{"formula": "BaZn2Si2O7", "sg": "Cmcm, #63", "xc": "r2SCAN", "volume [Å³/atom]": 14, "experimental value": "BaZn2Si2O7 (Cmc21): volume = 13.93 Å³/atom (diffraction)"}
{"formula": "RbCeSe2", "sg": "R-3m, #166", "xc": "CHGNet 0.3.0 (machine-learned potential)", "volume [Å³/atom]": 33, "experimental value": "volume = 32.86 Å³/atom (153 K, diffraction)"}
{"formula": "TiCuGeSi", "sg": "P4/nmm, #129", "xc": "PBEsol", "volume [Å³/atom]": 14}
{"formula": "PdPtOCl2", "sg": "C2/c, #15", "xc": "r2SCAN", "volume [Å³/atom]": 20}